DFT results

Calculations on a substitutional bromine impurity at the sulfur site (next to 1 Ge) in Ag<sub>2</sub>GeS<sub>3</sub> (space group Cmc2<sub>1</sub>, #36) (1/24 substitution) with DFT (r2SCAN) yield a lattice parameter a of 11.82 Å, a b-axis lattice constant of 7.036 Å, a c lattice constant of 6.542 Å, a mean dopant–nearest-neighbour distance of 2.530 Å and a relative change in volume per atom of 1.362 %.
With DFT (r2SCAN), we obtain for FeCr<sub>2</sub>S<sub>4</sub> (iron thiochromite) (space group C2/m, #12) a lattice parameter a of 11.66 Å, a b-axis lattice constant of 3.168 Å, a c lattice constant of 5.696 Å, a ρ<sub>calc</sub> of 5.040 g cm⁻³, a mean nearest-neighbour distance of 2.239 Å and a β (conventional cell) of 115.6 deg. Experiment gives it a = 12.84, b = 3.44, c = 5.94 Å (X-ray diffraction, on the paper's own axes) and a density of 4.09 g/cm³ (zolenskyite).
Calculations on a substitutional manganese impurity at the magnesium site in MgTb (space group Pm-3m, #221) (12.5% Mn doping) with DFT (PBEsol) yield a lattice parameter a of 3.713 Å, an average distance from the dopant site to its 8 nearest neighbors of 3.105 Å and a relative change in volume per atom of -3.984 %.
With DFT (r2SCAN), we obtain for Cr substituting for Ge in Ni2Ge (space group P63/mmc) (8.33% Cr) a lattice parameter a of 3.989 Å, a c lattice constant of 5.020 Å, an average distance from the dopant site to its 11 nearest neighbors of 2.541 Å and a relative change in volume per atom of 0.211 %.
Calculations on La<sub>2</sub>MoO<sub>6</sub> (space group P2<sub>1</sub>/c, #14) with DFT (r2SCAN) yield a lattice parameter a of 5.564 Å, a b-axis lattice constant of 6.259 Å and a c lattice constant of 9.152 Å.
With DFT (r2SCAN), we obtain for PtCu3 (space group R-3m) a lattice parameter a of 2.659 Å and a c lattice constant of 49.85 Å.
Calculations on a substitutional antimony impurity at the silicon site (3-fold site) in La<sub>2</sub>CuSi<sub>2</sub> (space group C2/m, #12) (1/12 substitution) with DFT (r2SCAN) yield a lattice parameter a of 11.28 Å, a b-axis lattice constant of 4.302 Å, a c lattice constant of 10.91 Å, an average distance from the dopant site to its 3 nearest neighbors of 2.598 Å and a relative change in volume per atom of 1.658 %.
With DFT (r2SCAN), we obtain for a substitutional tin impurity at the arsenic site (site 1 of 2) in In<sub>3</sub>Ga<sub>3</sub>P<sub>4</sub>As<sub>2</sub> (space group P1, #1) (1/6 substitution) a lattice parameter a of 4.031 Å, a b-axis lattice constant of 8.226 Å, a c lattice constant of 9.209 Å, an average distance from the dopant site to its 4 nearest neighbors of 2.661 Å and a relative change in volume per atom of 1.189 %.
Calculations on a substitutional scandium impurity at the yttrium site (16-fold site) in Y<sub>3</sub>Cu<sub>7</sub>Zn<sub>2</sub> (space group C2/m, #12) (1/9 substitution) with DFT (r2SCAN) yield a lattice parameter a of 8.945 Å, a b-axis lattice constant of 5.160 Å, a c lattice constant of 8.748 Å, an average distance from the dopant site to its 16 nearest neighbors of 3.045 Å and a relative change in volume per atom of -1.008 %.
Calculations on Ti<sub>3</sub>VMn<sub>4</sub> (space group P4/mmm, #123) with DFT (r2SCAN) yield a lattice parameter a of 2.928 Å and a c lattice constant of 11.78 Å.
Calculations on a substitutional gallium impurity at the platinum site in PtCoO<sub>2</sub> delafossite (1/7 substitution) with DFT (r2SCAN) yield a lattice parameter a of 2.814 Å, a c lattice constant of 17.86 Å, an average distance from the dopant site to its 2 nearest neighbors of 2.021 Å and a relative change in volume per atom of -0.153 %.
With DFT (PBEsol), we obtain for Fe<sub>3</sub>Al (triiron aluminide) (space group P4/mmm, #123) a lattice parameter a of 2.939 Å and a c lattice constant of 5.350 Å.
Calculations on PdNiAu<sub>2</sub>Sn<sub>6</sub> (space group P2<sub>1</sub>/c, #14) with DFT (r2SCAN) yield a lattice parameter a of 7.159 Å, a b-axis lattice constant of 6.487 Å, a c lattice constant of 11.79 Å, a ρ<sub>calc</sub> of 9.621 g cm⁻³, a mean nearest-neighbour distance of 2.616 Å and a β (conventional cell) of 126.7 deg.
Calculations on a substitutional barium impurity at the strontium site in Sr<sub>2</sub>ScTaO<sub>6</sub> (space group C2/m, #12) (1/6 substitution) with hybrid DFT (HSE06) yield a lattice parameter a of 9.882 Å, a b-axis lattice constant of 5.720 Å, a c lattice constant of 5.734 Å, an average distance from the dopant site to its 5 nearest neighbors of 2.751 Å and a relative change in volume per atom of 1.139 %.
With DFT (r2SCAN), we obtain for Pt<sub>8</sub>PdAl<sub>2</sub> (space group P-1, #2) a lattice parameter a of 3.918 Å, a b-axis lattice constant of 6.265 Å and a c lattice constant of 7.272 Å.
With hybrid DFT (HSE06), we obtain for RbRuCl<sub>6</sub> (space group R-3m, #166) a lattice parameter a of 9.982 Å and a c lattice constant of 8.503 Å.
Calculations on a (11-20) film of IrCu3Al6 (about 8 Å thick) with DFT (PBEsol) yield a lattice parameter a of 7.184 Å, a b-axis lattice constant of 9.967 Å, a mean nearest-neighbour distance of 2.452 Å and a vertical distance between the top and bottom atoms of 6.364 Å.
Calculations on ordered AlSb<sub>0.5</sub>As<sub>0.5</sub> (space group Cmmm, #65) with hybrid DFT (HSE06) yield a lattice parameter a of 9.973 Å, a b-axis lattice constant of 10.43 Å, a c lattice constant of 4.198 Å, a ρ<sub>calc</sub> of 3.813 g cm⁻³, a mean nearest-neighbour distance of 2.516 Å and an average distance d<sub>avg</sub> from Al to the 4 nearest atoms of 2.568 Å.
Calculations on SbVO<sub>4</sub> (space group I4<sub>1</sub>md, #109) with DFT (r2SCAN) yield a lattice parameter a of 6.517 Å and a c lattice constant of 6.215 Å.
With DFT (PBEsol), we obtain for F substituting for O in Eu2OI2 (space group Ibam) (1 in 6) a lattice parameter a of 7.154 Å, a b-axis lattice constant of 12.65 Å, a c lattice constant of 6.275 Å, an average distance from the dopant site to its 4 nearest neighbors of 2.489 Å and a relative change in volume per atom of -0.748 %.
With DFT (PBEsol), we obtain for a substitutional copper impurity at the magnesium site in MgGd<sub>3</sub>O (space group R-3m, #166) (1/6 substitution) a lattice parameter a of 6.773 Å, a c lattice constant of 8.315 Å, an average distance from the dopant site to its 12 nearest neighbors of 3.354 Å and a relative change in volume per atom of -1.418 %.
Calculations on TiCo<sub>2</sub>Cu (space group P4/mmm, #123) with DFT (r2SCAN) (remark: doubtful) yield a lattice parameter a of 3.708 Å and a c lattice constant of 3.387 Å.
Calculations on a substitutional aluminum impurity at the silicon site (site 1 of 4) in Ge<sub>5</sub>Si<sub>7</sub> (space group P-4m2, #115) (1/28 substitution) with DFT (r2SCAN) yield a lattice parameter a of 3.910 Å, a c lattice constant of 16.65 Å, an average distance from the dopant site to its 4 nearest neighbors of 2.449 Å and a relative change in volume per atom of 0.451 %.
Calculations on a cobalt substitutional in fcc copper (6.25% Co doping) with DFT (r2SCAN) yield a lattice parameter a of 3.583 Å, an average distance from the dopant site to its 12 nearest neighbors of 2.533 Å and a relative change in volume per atom of 0.301 %.
Calculations on Hf substituting for Zr in ZrNbAl4 (space group F-43m) (1 in 4) with DFT (r2SCAN) yield a lattice parameter a of 7.354 Å, an average distance from the dopant site to its 16 nearest neighbors of 3.076 Å and a relative change in volume per atom of -0.353 %.
Calculations on a substitutional indium impurity at the germanium site (site 6 of 8) in Ge<sub>4</sub>Si<sub>3</sub> (space group Cm, #8) (1/24 substitution) with DFT (r2SCAN) yield a lattice parameter a of 17.23 Å, a b-axis lattice constant of 3.944 Å, a c lattice constant of 9.674 Å, an average distance from the dopant site to its 4 nearest neighbors of 2.556 Å and a relative change in volume per atom of 1.081 %.
With DFT (r2SCAN), we obtain for a substitutional bismuth impurity at the sulfur site (next to 2 Cu and 2 Ge) in Cu<sub>2</sub>GeS<sub>3</sub> (copper germanium sulphide) (space group Imm2, #44) (1/15 substitution) a lattice parameter a of 3.788 Å, a b-axis lattice constant of 11.16 Å, a c lattice constant of 5.359 Å, an average distance from the dopant site to its 4 nearest neighbors of 2.650 Å and a relative change in volume per atom of 3.192 %.
Calculations on Ta substituting for Mo in MgScMoO4 (space group Imma) (12.5% Ta) with DFT (r2SCAN) yield a lattice parameter a of 5.678 Å, a b-axis lattice constant of 6.373 Å, a c lattice constant of 8.862 Å and a relative change in volume per atom of 0.589 %.
Calculations on Ru4FeAl3 (space group P4/mmm) with DFT (PBEsol) yield a lattice parameter a of 4.176 Å and a c lattice constant of 5.938 Å.
With DFT (r2SCAN), we obtain for a substitutional copper impurity at the palladium site (site 1 of 7) in Mo<sub>3</sub>Pd<sub>13</sub> (space group Amm2, #38) (1/26 substitution) a lattice parameter a of 7.644 Å, a b-axis lattice constant of 7.882 Å, a c lattice constant of 7.882 Å, an average distance from the dopant site to its 12 nearest neighbors of 2.733 Å and a relative change in volume per atom of -0.513 %.
Calculations on KBiSTe (space group R3m) with DFT (r2SCAN) yield a lattice parameter a of 4.339 Å and a c lattice constant of 23.52 Å.
Calculations on a substitutional copper impurity at the iron site in FePtNi<sub>2</sub> (space group P4/mmm, #123) (1/8 substitution) with DFT (r2SCAN) yield a lattice parameter a of 3.653 Å, a c lattice constant of 3.664 Å, an average distance from the dopant site to its 12 nearest neighbors of 2.600 Å and a relative change in volume per atom of -0.262 %.